{"formula": "Y2Mo4O15", "sg": "P21/c", "case": "at the r²SCAN equilibrium geometry", "experiment": "band gap 3.5 eV (monoclinic, powder, UV-vis diffuse reflectance)", "xc": "r²SCAN with independent particles and HSE06's gap, where absorption reaches 1 per μm", "remark": "by direct transitions alone, 0.09 eV above the indirect gap", "calculated optical (excitonic) gap [eV]": 4.90}
{"formula": "Nb3Se5Cl7", "sg": "P21/m", "experiment": "volume 24.81 Å³/atom (diffraction)", "xc": "BEEF-vdW", "cell volume per atom [Å³ per atom]": 29}
{"formula": "Tl2SnS3", "sg": "C2/m", "experiment": "band gap 1.44 eV (monoclinic)", "xc": "DFT-HSE06", "calculated min. direct gap [eV]": 1.81}
{"formula": "CeWO4Cl", "sg": "Pc", "xc": "r²SCAN+rVV10", "cohesion energy [eV/atom]": 6.52}
{"formula": "ZrAu2", "sg": "I4/mmm", "experiment": "a = 3.53 Å (MoSi2 type)", "xc": "SCAN", "lattice parameter a [Å]": 3.560, "c [Å]": 8.704}
{"formula": "Re2O7", "sg": "P212121", "experiment": "a = 5.448, b = 12.508, c = 15.196 Å (diffraction, on the paper's own axes)", "xc": "r²SCAN+D3", "remark": "D3 may have made this false", "lattice parameter a [Å]": 5.426, "length of lattice vector b [Å]": 12.418, "c [Å]": 15.111}
{"formula": "OsTe2", "sg": "Pa-3", "experiment": "volume 21.81 Å³/atom (diffraction)", "xc": "revPBE+D3", "cell volume per atom [Å³ per atom]": 22}
{"formula": "K2Mg(CO3)2", "sg": "R-3m", "xc": "rev-vdW-DF2", "cell volume per atom [Å³ per atom]": 12}
{"formula": "GdFeO3", "sg": "Pnma", "experiment": "band gap 2.21 eV (powder, UV-vis absorption)", "xc": "HSE06+D3", "calculated bandgap energy [eV]": 3.6}
{"formula": "cubic diamond (C)", "experiment": "highest zone-centre phonon 1332 cm⁻¹ (diamond, single crystal, T2g, Raman)", "xc": "DFT (LDA)", "remark": "without LO-TO splitting", "maximum zone-center phonon frequency (no LO-TO splitting) [1/cm]": 1323}
{"formula": "CdI2-type MgI2", "experiment": "formation enthalpy -364 kJ/mol, or -1.258 eV/atom (298 K)", "xc": "vdW-DF2", "formation energy from the elements [eV/atom]": -1.1}
{"formula": "Li2WO3(TeO3)", "sg": "P21/c", "xc": "PBE+U", "formation energy from the elements [eV/atom]": -2.0}